Experimentally, YCo4B (P6/mmm) has a saturation moment per atom of 0.45 μB (4.2 K, magnetization isotherms up to 9 T). According to PBEsol, YCo₄B (P6/mmm) has a net magnetization of 0.6 μ_B/atom. According to RPBE+D3, InBi (Pmmn) has an electronic DOS g(EF) of 0.453 states/eV per atom. According to PBEsol, Nb₂VRe (P2/m) (under uniaxial strain of -1% in the [010] direction) has a maximum first-shell bond length around rhenium of 2.769 Å and an average transverse strain of 0.371 %. Measurements on unstrained CuInO2 (3-layer polytype, R-3m) find a highest zone-centre phonon of 678 cm⁻¹ (powder, Raman). At the PET-OMAD-S+D3(BJ) (machine-learned potential) level, 2H-copper indium oxide ((0001)-plane biaxial strain: +3.6%, cell clamped out of plane) (remark: without LO-TO splitting) shows a highest phonon wavenumber at q = 0 (without LO–TO splitting) of 668 1/cm. According to PBE, InNaS (P4/mmm) (remark: without LO-TO splitting) has a highest phonon wavenumber at q = 0 (without LO–TO splitting) of 215 1/cm. At the LDA level, In₃GaTe₂Se₂ (P3m1) (under uniaxial strain of +0.5% in the [11̄00] direction) shows an average volume per atom of 30 Å^3/atom. At the rev-vdW-DF2 level, Pb₈C₇Ge (P3m1) (at 2 GPa) shows an average volume per atom of 20 Å^3/atom. According to PBEsol, TiGeSi (C2/c) (under uniaxial strain of +1% in the [100] direction) has an average DOS within approximately ±0.2 eV of the Fermi level of 0.366 states/eV per atom. According to PBEsol, Pb3Si (P-4m2) has an average volume per atom of 35 Å^3/atom. At the PET-OMat-S (machine-learned potential) level, ZnHgSeTe (R3m) shows a bulk modulus B0 of 41 GPa. According to rev-vdW-DF2, Ga₂B₂N₃As (Pmm2) (at 2 GPa) has an effective mass of electrons of 0.33 m0. According to MACE-MPA-0+D3(BJ) (machine-learned potential), In₃Al₂As₅ (Cm) has an average volume per atom of 26 Å^3/atom.